{"compound": "In4P2AsSb", "space_group": "P-42m", "method": "PBE", "remark": "doubtful", "G_VRH [GPa]": 21.54, "E_VRH [GPa]": 56.39, "elastic constant C11 [GPa]": 67.60, "elastic constant C12 [GPa]": 41.81, "elastic constant C13 [GPa]": 37.62, "elastic constant C33 [GPa]": 73.47}
{"compound": "MgGePAs", "space_group": "R3m", "method": "PET-OMAD-S (machine-learned potential)", "elastic constant C11 [GPa]": 54.46, "elastic constant C12 [GPa]": 54.88, "elastic constant C13 [GPa]": 41.15, "elastic constant C33 [GPa]": 100.4, "elastic constant C44 [GPa]": 20.27}
{"compound": "calcium magnesium oxide (Ca3MgO4)", "space_group": "P4/mmm", "method": "LDA", "cell volume per atom [Å³ per atom]": 12.4}
{"compound": "yttrium scandium gallium nitride (Y3Sc4GaN8)", "space_group": "Pm", "method": "PET-OMat-S (machine-learned potential)", "cell volume per atom [Å³ per atom]": 12.7}
{"compound": "BaCd2P2", "space_group": "P-3m1", "system": "+1% biaxial strain in the (11-20) plane", "method": "GW (G0W0@PBE)", "calculated energy band gap [eV]": 1.04, "lab value": "unstrained BaCd2P2 (P-3m1): band gap 1.46 eV (powder, photoluminescence)"}
{"compound": "smithsonite (zinc carbonate)", "method": "RPBE", "calculated Eg (direct) [eV]": 5.053}
{"compound": "magnesium germanium nitride", "space_group": "R3m", "method": "PBE+D3", "lowest zone-centre optic mode frequency (negative when imaginary) [1/cm]": 133.8}
{"compound": "Sn5Ge3Si4", "space_group": "P3m1", "method": "PET-OMat-S (machine-learned potential)", "elastic constant C44 [GPa]": 26.59}
{"compound": "Ga3P2As", "space_group": "P3m1", "method": "r²SCAN+D3(BJ)", "lowest zone-centre optic mode frequency (negative when imaginary) [1/cm]": 65.99, "mean electronic dielectric constant ε∞": 9.874}
{"compound": "lutetium platinum silicide (LuPt2Si2)", "space_group": "I4/mmm", "method": "r²SCAN", "formation enthalpy [eV atom⁻¹]": -1.03}
{"compound": "manganese iron germanide (Mn5FeGe2)", "space_group": "Amm2", "system": "under +1.5% shear between [100] and [010]", "method": "PBEsol", "density of states within about 0.2 eV of the Fermi energy [states/eV per atom]": 0.824, "spin polarization around the Fermi energy [%]": 23.05, "maximum local spin moment [μB]": 1.610, "strain energy per atom [meV per atom]": 0.622, "shear stress σs [GPa]": 1.135}
{"compound": "KNbO3", "space_group": "Pm-3m", "system": "+1.5% biaxial strain in the (001) plane", "method": "PBEsol", "strain energy per atom [meV per atom]": 7.880, "mean in-plane stress σ∥ (positive = tensile) [GPa]": 6.423}